SrGeNb<sub>2</sub>O<sub>8</sub> in #12 | HSE06 (remark: without LO-TO splitting) | highest-frequency Γ mode without LO–TO splitting: 945 cm^-1
Ga7NAs6 in R3m | PET-OMat-S (machine-learned potential) (remark: without LO-TO splitting) | highest-frequency Γ mode without LO–TO splitting: 549 cm^-1
Be<sub>2</sub>MgSeS<sub>2</sub> in #9, under uniaxial strain of +2.4% in the [001] direction | HSE06 (remark: without LO-TO splitting) | highest-frequency Γ mode without LO–TO splitting: 558 cm^-1
Hg<sub>3</sub>As<sub>2</sub>I<sub>2</sub> in #12, under 3 GPa | MACE-MPA-0+D3(BJ) (machine-learned potential) (remark: without LO-TO splitting) | highest-frequency Γ mode without LO–TO splitting: 213 cm^-1
ZnK3F6 in P-1 | PET-MAD-S 1.6 (machine-learned potential) (remark: without LO-TO splitting) | highest-frequency Γ mode without LO–TO splitting: 485 cm^-1
CsSnCl<sub>3</sub> (cesium trichlorostannate) in #140 | LDA (remark: without LO-TO splitting) | highest-frequency Γ mode without LO–TO splitting: 245 cm^-1
Ga<sub>6</sub>P<sub>2</sub>As<sub>3</sub>Sb in #115, (001) plane strained biaxially by +3% | SevenNet-0 (machine-learned potential) (remark: without LO-TO splitting) | highest-frequency Γ mode without LO–TO splitting: 309 cm^-1
ZnCu<sub>2</sub>GeSe<sub>2</sub>Te<sub>2</sub> in #42 | PET-MAD-S 1.6 (machine-learned potential) (remark: without LO-TO splitting) | highest-frequency Γ mode without LO–TO splitting: 234 cm^-1
GaAl<sub>2</sub>As<sub>3</sub> in #146 | r²SCAN (remark: without LO-TO splitting) | highest-frequency Γ mode without LO–TO splitting: 362 cm^-1
Hf<sub>2</sub>Si (dihafnium silicide) in #140, under uniaxial strain of +1% in the [110] direction | PBEsol (remark: without LO-TO splitting) | highest-frequency Γ mode without LO–TO splitting: 355 cm^-1
pyrite-type platinum diantimonide in #205, (001) plane strained biaxially by -2.25% | PBEsol (remark: without LO-TO splitting) | highest-frequency Γ mode without LO–TO splitting: 207 cm^-1; vs lab value: unstrained PtSb2 (Pa-3): highest zone-centre phonon = 202 cm⁻¹ (single crystal, 295 K, far-infrared reflectivity)
In2GaAs2Sb in P-3m1 | PET-MAD-S 1.6 (machine-learned potential) (remark: without LO-TO splitting) | highest-frequency Γ mode without LO–TO splitting: 146 cm^-1
SiW in #129 | r²SCAN (remark: without LO-TO splitting) | highest-frequency Γ mode without LO–TO splitting: 390 cm^-1
TaS2 in R-3m | r2SCAN+rVV10 (remark: without LO-TO splitting) | highest-frequency Γ mode without LO–TO splitting: 381 cm^-1; vs lab value: TaS2 (2H, P63/mmc): highest zone-centre phonon = 400 cm⁻¹ (Raman spectroscopy)
AlIr<sub>2</sub>Nb in #225 | r²SCAN (remark: without LO-TO splitting) | highest-frequency Γ mode without LO–TO splitting: 271 cm^-1
In<sub>3</sub>TlH<sub>4</sub>O<sub>4</sub> in #1 | r2SCAN+D3(BJ) (remark: without LO-TO splitting) | highest-frequency Γ mode without LO–TO splitting: 4309 cm^-1
In2Ga2AlN5 in R3m | GFN1-xTB (tight binding) (remark: without LO-TO splitting) | highest-frequency Γ mode without LO–TO splitting: 519 cm^-1
GaRe<sub>5</sub> in #65, (100) plane strained biaxially by +3% | HSE06 (remark: without LO-TO splitting) | highest-frequency Γ mode without LO–TO splitting: 210 cm^-1
AuV<sub>5</sub> in #65 | PBEsol (remark: without LO-TO splitting) | highest-frequency Γ mode without LO–TO splitting: 292 cm^-1
MoW<sub>4</sub>Nb in #12, under 4 GPa | r²SCAN (remark: without LO-TO splitting) | highest-frequency Γ mode without LO–TO splitting: 279 cm^-1
PtRhWV in #47, +1.5% shear, axes [100] and [001] | HSE06 (remark: without LO-TO splitting) | highest-frequency Γ mode without LO–TO splitting: 246 cm^-1
Cr2Pd in P4/nmm, at 2 GPa | r²SCAN (remark: without LO-TO splitting) | highest-frequency Γ mode without LO–TO splitting: 377 cm^-1
Mg<sub>2</sub>Ag<sub>2</sub>Sr<sub>3</sub>P<sub>4</sub> in #164, (10-10) plane strained biaxially by +2% | r²SCAN (remark: without LO-TO splitting) | highest-frequency Γ mode without LO–TO splitting: 334 cm^-1
Mg<sub>3</sub>CaSr<sub>2</sub> in #123 | PBEsol (remark: without LO-TO splitting) | highest-frequency Γ mode without LO–TO splitting: 190 cm^-1
Al<sub>4</sub>InN<sub>3</sub>As<sub>2</sub> in #160 | MACE-MPA-0 (machine-learned potential) (remark: without LO-TO splitting) | highest-frequency Γ mode without LO–TO splitting: 727 cm^-1
NiRuP in #189 | PBEsol (remark: without LO-TO splitting) | highest-frequency Γ mode without LO–TO splitting: 425 cm^-1
MgCu<sub>2</sub>GeSSe<sub>3</sub> in #8, under 2 GPa | r²SCAN (remark: without LO-TO splitting) | highest-frequency Γ mode without LO–TO splitting: 357 cm^-1
MoWSe<sub>4</sub> in #8 | PET-OMAD-S+D3(BJ) (machine-learned potential) (remark: without LO-TO splitting) | highest-frequency Γ mode without LO–TO splitting: 346 cm^-1
Mn2B in I4/mcm, +2% biaxial strain in the (100) plane, other dimensions held | MACE-MPA-0 (machine-learned potential) (remark: without LO-TO splitting) | highest-frequency Γ mode without LO–TO splitting: 455 cm^-1
GaAgZr<sub>2</sub> in #225 | PET-MAD-S 1.6 (machine-learned potential) (remark: without LO-TO splitting) | highest-frequency Γ mode without LO–TO splitting: 182 cm^-1
Zn<sub>3</sub>MgSe<sub>2</sub>Te<sub>2</sub> in #38 | PBEsol (remark: without LO-TO splitting) | highest-frequency Γ mode without LO–TO splitting: 289 cm^-1
SnCaTe<sub>2</sub> in #123 | PBEsol (remark: without LO-TO splitting) | highest-frequency Γ mode without LO–TO splitting: 172 cm^-1